Calculated properties

In2Al2P3As [R3m], -1.2% biaxial strain in the (0001) plane by DFT (PBE) → lattice constant a 4.042 Å, lattice constant c 40.33 Å, density 3.940 g/cm³, mean distance to the nearest neighbour 2.430 Å, shortest distance from As to its first shell of neighbours 2.475 Å, longest distance from As to its first shell of neighbours 2.661 Å
tetragonal Ga₂AlYN₄ [I-4, no. 82], ε_[001] = +1.6%, uniaxial by r2SCAN meta-GGA → mean transverse strain -0.623 %
α-PbO2-type SnO₂ [Pbcn, no. 60] by DFT (PBE) → density 6.763 g/cm³, mean distance to the nearest neighbour 2.064 Å, lattice constant a 4.789 Å, lattice constant b 5.825 Å, lattice constant c 5.306 Å, mean distance from the Sn site to its 7 nearest neighbours 2.265 Å [lab value: a = 4.714, b = 5.727, c = 5.214 Å (powder, X-ray diffraction, on the paper's own axes); SnO2 (cassiterite, P42/mnm): density 7 g/cm³ (synthetic)]
trigonal TiZrHfO₆ [P3m1, no. 156] by r²SCAN+rVV10 → calculated band gap 2.20 eV